Calculated properties

crystal & symmetry & case & measured & method & remark & result \\
\hline
RhPt$_{3}$ & Pm$\bar{3}$m, cubic & - & - & LDA & - & lowest optical phonon at the zone centre (negative if imaginary) 135.8 cm⁻¹ \\
Ga$_{4}$InN$_{5}$ & I$\bar{4}$m2, tetragonal & - & - & SevenNet-l3i5 (machine-learned potential) & - & lowest optical phonon at the zone centre (negative if imaginary) 96.56 cm⁻¹ \\
CuAu-ordered AlCuSe$_{2}$ & P$\bar{4}$m2, tetragonal & +1.6% [110] uniaxial strain & - & LDA & without LO-TO splitting & highest zone-center phonon 378 cm⁻¹ \\
CdHg$_{4}$S$_{3}$Se$_{2}$ & I4mm, tetragonal & - & - & r²SCAN+SOC & - & density of states within about 0.2 eV of the Fermi level 0.367 states/eV per atom \\
SnSSe & Pmn21 & - & - & rVV10 & without LO-TO splitting & highest zone-center phonon 291 cm⁻¹ \\
Sc$_{3}$Al$_{2}$N$_{5}$ & C2/m, monoclinic & - & - & GGA-PBEsol & - & hole mass (harmonic mean over directions) 0.424 m_e; shear modulus (Hill average) 162.2 GPa; Young's modulus (Hill average) 390.9 GPa; Poisson's ratio (Hill average) 0.205; longitudinal speed of sound in a polycrystal 10.13 km/s \\
Fe$_{4}$RuTa & F$\bar{4}$3m, cubic & - & - & MACE-MPA-0 (machine-learned potential) & - & volume 13 Å³ per atom \\
K2LaYO4 & P2/m & - & - & HSE06+BSE & - & refractive index at 589 nm with excitons 1.993 \\
Ca2Co4Si2GeSb & Amm2 & - & - & r²SCAN & - & volume 16 Å³ per atom \\
CdZn3O4 & P-4m2 & -1% uniaxial strain along [001] & CdZn3O4 (alloy, P63mc): band gap 2.46 eV (film, near-band-edge luminescence) & HLE17 & - & calculated band gap 1.7 eV \\
Zr6PtSb2 & P-62m & +2.4% biaxial strain in the (11-20) plane & - & GGA-PBEsol & without LO-TO splitting & highest zone-center phonon 220 cm⁻¹ \\
Mg$_{3}$CaC$_{8}$ & Immm, orthorhombic & - & - & GGA-PBEsol & - & hole mass (harmonic mean over directions) 1.335 m_e; highest zone-centre vibration of the computed cell 1963 cm⁻¹ \\
Ge5SSeTe3 & Cm & - & - & HSE & - & volume 25 Å³ per atom \\
TiPtS4 & P-3m1 & on the lattice of TiPtSe4 & - & optB88-vdW & - & calculated smallest direct gap 0.354 eV \\
SnMgCa & P4/nmm, tetragonal & - & SnMgCa (Pnma): volume 26.68 Å³/atom (diffraction) & r²SCAN & - & volume 27 Å³ per atom \\
GeSi5N8 & F-43m & -1.6% uniaxial strain along [111] & - & GGA-PBEsol & - & calculated band gap 3.2 eV \\
V2AuCu & P4/mmm & - & - & GGA-PBEsol & - & phonon-limited resistivity at 300 K 22 μΩ cm \\
WSnS2Se2 & P-3m1 & - & - & r²SCAN+rVV10 & - & formation energy -0.4 eV per atom \\
CrHfAs2 & P-3m1 & - & - & LDA & - & density of states within about 0.4 eV of the Fermi level 0.573 states/eV per atom; largest spin moment on one atom 2.301 μB \\
PbSnSe2 & P4/mmm & -0.8% biaxial strain in the (001) plane & - & sX-LDA & - & calculated band gap 0.0 eV \\
Na2MgHgF6 & R3 & -0.5% uniaxial strain along [1-100] & - & GW (G₀W₀@PBE) & - & calculated smallest direct gap 6.105 eV \\
AlPd$_{6}$Ta & P4/mmm, tetragonal & - & - & HSE & - & bulk modulus 198 GPa \\
NiAu2CuSn2 & Immm & at 4 GPa & - & rev-vdW-DF2 & - & density of states within about 0.2 eV of the Fermi level 0.414 states/eV per atom \\
RbCd5 & P6/mmm & on the lattice of RbAu5 & - & rev-vdW-DF2 & - & density of states within about 0.2 eV of the Fermi level 0.428 states/eV per atom \\